DFT results

Within PBEsol+SOC, tetragonal La$_{2}$MnZnAs$_{2}$S$_{2}$ in No. 115 ((100) biaxial strain, ε = -0.5%) is found to have a maximum spin magnetic moment on a single atom of 3.669 μ_B and a max. abs. orbital moment on a single atom of 0.029 μ_B. monoclinic C$_{12}$H$_{20}$CoN$_{2}$O$_{12}$ in No. 12 (external pressure of 1.5 GPa) was studied in optB88-vdW, where its maximum spin magnetic moment on a single atom equals 2.652 μ_B. Fe-langasite Sr$_{3}$Fe$_{3}$Si$_{2}$SbO$_{14}$ (120° spin structure) was studied in DFT-PBEsol, where its maximum spin magnetic moment on a single atom equals 3.531 μ_B and its energy relative to the FM-initialized state equals -53.79 meV per Fe atom. When Sr3Fe3Si2SbO14 (P321) is measured, the ordered moment is 4.31 μB (for Fe, 1.8 K, neutron powder diffraction). orthorhombic BaSr$_{2}$FeO$_{5}$ in No. 71 (FM ordering) was studied in DFT-HSE06 (remark: doubtful: the k-mesh, or the interpolation on it, may be too coarse), where its maximum spin magnetic moment on a single atom equals 2.472 μ_B. Within DFT-PBEsol, VTe in Cmcm (+1.2% uniaxial strain along [100]) (remark: doubtful: the result may have an error that comes from the set-up or the analysis) is found to have a maximum spin magnetic moment on a single atom of 1.855 μ_B. monoclinic Na$_{3}$Mn$_{2}$SbO$_{6}$ in No. 12 was studied in rMS-RPBEl, where its maximum spin magnetic moment on a single atom equals 4.497 μ_B. Within DFT-PBEsol, orthorhombic nickel(II) molybdate (NiMoO$_{4}$) in No. 63 (AFM ↑↑↓↓) is found to have a maximum spin magnetic moment on a single atom of 1.483 μ_B and an energy measured from the state obtained with initially parallel spins of -17.15 meV per Ni atom. Experimentally, NiMoO4 (C2/m) has an ordered moment of 1.62 μB (for Ni, 1.5 K, neutron powder diffraction). K2MnGeF6 in R-3 (spins parallel) was studied in DFT (LDA), where its maximum spin magnetic moment on a single atom equals 4.086 μ_B. MnSe2 in P-3m1 (spins parallel) was studied in rev-vdW-DF2, where its maximum spin magnetic moment on a single atom equals 2.769 μ_B, its average DOS within approximately ±0.4 eV of the Fermi level equals 0.588 states/eV per atom and its spin polarisation near the Fermi level equals -25.11 %. Measurements on MnSe2 (pyrite, Pa-3) find an ordered moment of 5 μB (for Mn). Within r²SCAN+rVV10, RhCuF6 in Cm is found to have a maximum spin magnetic moment on a single atom of 1.106 μ_B, an average DOS within approximately ±0.4 eV of the Fermi level of 0.365 states/eV per atom and a spin polarisation near the Fermi level of -63.41 %. Within DFT-r2SCAN, trigonal RbMgCrI$_{6}$ in No. 149 is found to have a maximum spin magnetic moment on a single atom of 3.201 μ_B. Within r²SCAN0, monoclinic KGdSeS in No. 10 is found to have a maximum spin magnetic moment on a single atom of 7.045 μ_B. rhombohedral NdAgSeTe in No. 166 was studied in DFT-PBEsol, where its maximum spin magnetic moment on a single atom equals 2.951 μ_B. hexagonal U$_{2}$NiZnSn$_{2}$ in No. 187 ((0001) biaxial strain, ε = +3%) was studied in DFT-HSE06 (remark: doubtful: the result may have an error that comes from the set-up or the analysis), where its maximum spin magnetic moment on a single atom equals 2.402 μ_B. Within LDA+U+SOC, a sheet of AmOBr (+0.75% biaxial strain in its plane) is found to have a maximum spin magnetic moment on a single atom of 5.696 μ_B and a max. abs. orbital moment on a single atom of 1.702 μ_B. Within DFT-HSE06, rhombohedral LaRu$_{2}$FeO$_{6}$ in No. 146 ((0001) in-plane biaxial strain of +2.4%, no out-of-plane cell relaxation) is found to have a maximum spin magnetic moment on a single atom of 4.112 μ_B. tetragonal CsRb$_{2}$MnO$_{4}$ in No. 82 was studied in DFT-PBEsol, where its maximum spin magnetic moment on a single atom equals 1.589 μ_B. Within DFT-PBEsol, cubic KReF$_{6}$ in No. 225 is found to have a maximum spin magnetic moment on a single atom of 1.588 μ_B and a Poisson's ratio (Voigt–Reuss–Hill average) of 0.354. Within LDA+U, rhombohedral ScCr$_{2}$AlO$_{6}$ in No. 146 (uniaxial [0001] strain of +0.8%) is found to have a maximum spin magnetic moment on a single atom of 2.589 μ_B, an E(ε) − E(0) of 0.472 meV atom⁻¹ and an axial stress under uniaxial loading (tensile positive) of 1.992 GPa. rhombohedral RuAgF$_{6}$ in No. 148 (+2.4% uniaxial deformation along [0001], cell otherwise fixed) was studied in DFT-r2SCAN, where its maximum spin magnetic moment on a single atom equals 2.113 μ_B. Within SCAN+rVV10, ScFeO3 in R-3c is found to have a maximum spin magnetic moment on a single atom of 4.169 μ_B. Measurements on ScFeO3 (R3c) find an ordered moment of 3.71 μB (for Fe, roughly, at 5 K). monoclinic GdAsSO$_{2}$ in No. 8 was studied in DFT-r2SCAN, where its maximum spin magnetic moment on a single atom equals 6.727 μ_B. Within DFT-HSE06, monoclinic TlCrIO$_{6}$ in No. 5 (120° spiral spin structure) is found to have a maximum spin magnetic moment on a single atom of 2.023 μ_B. Sr2UCu2S5 in C2/m (+4.5% shear strain between [001] and [010]) was studied in DFT-PBEsol, where its maximum spin magnetic moment on a single atom equals 1.949 μ_B, its E(ε) − E(0) equals 4.051 meV atom⁻¹ and its shear stress component equals 1.380 GPa. hexagonal V$_{3}$Se$_{2}$Te$_{4}$ in No. 187 was studied in LDA (VWN), where its maximum spin magnetic moment on a single atom equals 0.738 μ_B. Within DFT-PBEsol, rhombohedral nickel monoxide (NiO) in No. 166 (uniaxial [1-100] strain of -0.75%) is found to have a maximum spin magnetic moment on a single atom of 1.287 μ_B, an E(ε) − E(0) of 0.254 meV atom⁻¹ and an axial stress under uniaxial loading (tensile positive) of -1.309 GPa. Experimentally, unstrained NiO (rhombohedral, R-3m) has an ordered moment of 2 μB (for Ni, neutron diffraction). monoclinic nickel(II) metaborate (NiB$_{2}$O$_{4}$) in No. 15 (FM configuration) was studied in PBEsol+U, where its maximum spin magnetic moment on a single atom equals 1.758 μ_B. MnZrF6 in R-3 was studied in PBEsol+U, where its maximum spin magnetic moment on a single atom equals 4.702 μ_B. RbCrSnSe4 in P1 (P1 order with 56% unlike pairs) was studied in MGGAC, where its maximum spin magnetic moment on a single atom equals 3.128 μ_B. Within DFT (LDA), Mn2CuGe in P4/mmm (spins up-up-down-down) is found to have a maximum spin magnetic moment on a single atom of 2.368 μ_B and an energy relative to the solution from a ferromagnetic initial guess of 62.06 meV per Mn atom. orthorhombic LiMgFeO$_{3}$ in No. 44 (uniaxial [001] strain of +0.75%) was studied in SCAN, where its maximum spin magnetic moment on a single atom equals 4.052 μ_B. Within PBEsol+SOC, orthorhombic Mn$_{5}$B$_{6}$ in No. 65 (FM ordering) (remark: doubtful: the result may owe much to the strain of another method's geometry) is found to have a maximum spin magnetic moment on a single atom of 1.897 μ_B.